DFT results

Mo2Ru3Ni in No. 187 by PBEsol -> a-axis length 2.721 Å, c lattice constant 12.74 Å, mass per unit volume 11.26 g/cm^3, avg. NN distance rNN 2.616 Å
CaLaPdCu in No. 38 by r2SCAN -> a-axis length 4.407 Å, unit cell dimension b 4.051 Å, c lattice constant 10.99 Å, mass per unit volume 5.909 g/cm^3, avg. NN distance rNN 2.888 Å
TaNbCo2Si2 in No. 115, under biaxial strain of -0.75% in the (001) plane by r2SCAN -> a-axis length 3.927 Å, c lattice constant 5.627 Å, mass per unit volume 8.573 g/cm^3, avg. NN distance rNN 2.415 Å, minimum first-shell coordination distance d_min of Ta 2.416 Å, longest Ta–neighbour distance in the first coordination sphere 2.416 Å
SrCu2O3 in Cmmm, at 10 GPa by PBEsol -> a-axis length 3.848 Å, unit cell dimension b 11.32 Å, c lattice constant 3.256 Å, mass per unit volume 6.150 g/cm^3, avg. NN distance rNN 1.975 Å, longest Cu–neighbour distance in the first coordination sphere 1.925 Å; vs experiment: SrCu2O3 (Cmmm): a = 3.931, b = 11.563, c = 3.493 Å (powder, diffraction, on the paper's own axes)
In2Al2NP3 in No. 38, under biaxial strain of -3% in the (001) plane by r2SCAN -> a-axis length 3.774 Å, unit cell dimension b 7.407 Å, c lattice constant 11.16 Å, mass per unit volume 4.159 g/cm^3, avg. NN distance rNN 2.202 Å, minimum first-shell coordination distance d_min of Al 1.936 Å
Pt5In in No. 189, under biaxial strain of -0.8% in the (0001) plane by r2SCAN -> a-axis length 4.838 Å, c lattice constant 4.699 Å, mass per unit volume 19.00 g/cm^3, avg. NN distance rNN 2.772 Å, minimum first-shell coordination distance d_min of Pt 2.750 Å, longest Pt–neighbour distance in the first coordination sphere 2.882 Å
Ba4P2O in No. 64, under biaxial strain of -0.5% in the (001) plane by r2SCAN -> a-axis length 7.134 Å, unit cell dimension b 16.55 Å, c lattice constant 7.531 Å, mass per unit volume 4.687 g/cm^3, avg. NN distance rNN 2.874 Å, minimum first-shell coordination distance d_min of O 2.611 Å
Sc2AsPO6 in No. 160 by r2SCAN -> a-axis length 5.704 Å, c lattice constant 15.30 Å, mass per unit volume 3.371 g/cm^3, avg. NN distance rNN 1.785 Å
Y2GeSe in No. 166 by r2SCAN -> a-axis length 4.131 Å, c lattice constant 20.39 Å, mass per unit volume 5.444 g/cm^3, avg. NN distance rNN 2.900 Å, average distance from Se to its 6 nearest neighbors 2.989 Å
Zr2TiSn in No. 123 by r2SCAN -> a-axis length 4.324 Å, c lattice constant 4.458 Å, mass per unit volume 6.953 g/cm^3, avg. NN distance rNN 3.058 Å
Sr2SnO4 (distrontium stannate) in No. 64, 10 GPa by HSE06 -> a-axis length 5.564 Å, unit cell dimension b 12.24 Å, c lattice constant 5.679 Å, mass per unit volume 6.145 g/cm^3, avg. NN distance rNN 2.103 Å, minimum first-shell coordination distance d_min of O 2.000 Å
eta-AuSn4 in No. 68, uniaxial strain ε = +1.6% along [100] by r2SCAN -> a-axis length 6.594 Å, unit cell dimension b 11.91 Å, c lattice constant 6.523 Å, mass per unit volume 8.714 g/cm^3, avg. NN distance rNN 2.898 Å, minimum first-shell coordination distance d_min of Sn 2.898 Å; vs experiment: AuSn4 (Ccce): a = 6.547, b = 11.757, c = 6.496 Å (X-ray diffraction, on the paper's own axes); unstrained AuSn4 (η, PtSn4 type, Aea2): density = 9.2 g/cm³
ordered MgS0.2Se0.8 in No. 71, uniaxial strain ε = +1.2% along [010] by r2SCAN -> a-axis length 3.813 Å, unit cell dimension b 5.479 Å, c lattice constant 19.09 Å, mass per unit volume 3.910 g/cm^3, avg. NN distance rNN 2.675 Å, minimum first-shell coordination distance d_min of Se 2.686 Å
SiHF3 (trifluorosilane) in No. 36, 4.5 GPa by HSE06+D3 -> a-axis length 5.353 Å, unit cell dimension b 5.485 Å, c lattice constant 7.655 Å, mass per unit volume 2.544 g/cm^3, avg. NN distance rNN 1.524 Å, minimum first-shell coordination distance d_min of H 1.443 Å
Al2NP in Cm, -1% uniaxial strain along [100] by r2SCAN -> a-axis length 11.31 Å, unit cell dimension b 3.461 Å, c lattice constant 6.069 Å, mass per unit volume 2.816 g/cm^3, avg. NN distance rNN 2.015 Å, minimum first-shell coordination distance d_min of P 2.291 Å
Ba3SrNb2O9 in No. 164 by HSE06 -> a-axis length 5.933 Å, c lattice constant 7.692 Å, mass per unit volume 5.873 g/cm^3, avg. NN distance rNN 2.159 Å